DFT results

Calculations on LuSCl (space group Pmmn, No. 59) with r²SCAN+rVV10 yield a volume of 25.1 Å³ per atom.
With vdW-DF3-opt2, we obtain for K2NaBP2 (space group Ibam) a volume of 22.6 Å³ per atom. Experiment gives K2NaBP2 (C2/m) a volume of 27.16 Å³/atom (diffraction).
Calculations on HgLi9 (space group R-3m, No. 166) with GGA-PBEsol yield a volume of 18.5 Å³ per atom.
Calculations on Li2SiS3 (space group Cmc21, No. 36) with r²SCAN+rVV10 yield a volume of 19.3 Å³ per atom.
Calculations on Ca3CN (space group C2/m, No. 12) with r²SCAN+rVV10 yield a volume of 22.8 Å³ per atom.
Calculations on AlHgCuCl6 (space group C2, No. 5) with r²SCAN+D4 yield a volume of 25.7 Å³ per atom.
Calculations on TiBe2O4 (space group Fdd2, No. 43) with r²SCAN yield a volume of 8.4 Å³ per atom.
With r²SCAN, we obtain for BeHg2BiF7 (space group P1, No. 1) a volume of 15.4 Å³ per atom.
With r²SCAN, we obtain for Cd2Rh3Ba (space group P6/mmm, No. 191) a volume of 20.5 Å³ per atom.
Calculations on BiTeBr (bismuth telluride bromide) (space group Pnma, No. 62) with r²SCAN+rVV10 yield a volume of 34.3 Å³ per atom.
Calculations on Pb2LiCsTe3 (space group R3m, No. 160) with r²SCAN+rVV10 yield a volume of 35.5 Å³ per atom.
Calculations on ZnCuLaP2 (space group P3m1, No. 156) with r²SCAN yield a volume of 19.3 Å³ per atom.
Calculations on LaCa5Li15F28 (space group P4mm, No. 99) with r²SCAN yield a volume of 10.3 Å³ per atom.
With r²SCAN, we obtain for TiLiSi (space group P4/nmm, No. 129) a volume of 14.9 Å³ per atom.
With r²SCAN+rVV10, we obtain for AuNa2Sb (space group Cmcm, No. 63) a volume of 25.1 Å³ per atom. Measurements on AuNa2Sb (Cmcm) find a volume of 25.62 Å³/atom (diffraction).
Calculations on KVF6 (potassium hexafluorovanadate(V)) (space group R-3, No. 148) with r²SCAN yield a volume of 13.9 Å³ per atom.
Calculations on La2H5 (space group P4/mmm) with r²SCAN+rVV10 yield a volume of 12.5 Å³ per atom.
With HSE06+D3, we obtain for Zn4Se2I3Br (space group Pmm2, No. 25) a volume of 28.5 Å³ per atom.
With r²SCAN, we obtain for Heusler AlMnIr2 a volume of 13.7 Å³ per atom.
With HSE06+D3, we obtain for MoSeS (molybdenum sulfoselenide) (space group P-6m2, No. 187) a volume of 17.9 Å³ per atom.
Calculations on CaGeN2 (space group Pna21, No. 33) with r²SCAN yield a volume of 13.6 Å³ per atom.
With HSE06+D3, we obtain for 1T-HfS2 (space group P-3m1) a volume of 21.3 Å³ per atom.
With r²SCAN, we obtain for Zn2PdMg (space group F-43m, No. 216) a volume of 14.9 Å³ per atom.
With r²SCAN, we obtain for Pd3Mg2LiSb3 (space group Imm2, No. 44) a volume of 20.4 Å³ per atom.